When hafnium titanium silicide (HfTiSi) (P4/nmm, #129) (+1.6% uniaxial strain along [110]) is calculated with r2SCAN+SOC, the average DOS within approximately ±0.2 eV of the Fermi level is 0.782 states/eV per atom, the energy relative to the unstrained structure is 2.814 meV atom⁻¹ and the σ (uniaxial, tension positive) is 3.389 GPa.
When the Zr-Zn compound ZrZn (P4/mmm, #123) is calculated with BEEF-vdW, the volume is 18.8 A^3/atom. Experimentally, ZrZn (Pm-3m) has a volume of 18.56 Å³/atom (diffraction).
When scandium dioxide (ScO2) (P-1, #2) (+1% uniaxial strain along [001]) is calculated with MACE-MPA-0 (machine-learned potential), the volume is 11.5 A^3/atom.
When Mn6Bi3SeS2 (C2/m) is calculated with SevenNet-l3i5 (machine-learned potential), the volume is 18.3 A^3/atom.